First-principles data

* MnCo2Al4 in I4/mmm: DFT (r2SCAN) average volume per atom 12.6 Å3/atom
* In in I4/mmm: DFT (r2SCAN) average volume per atom 26.3 Å3/atom; vs measured: volume = 25.49 Å³/atom (diffraction)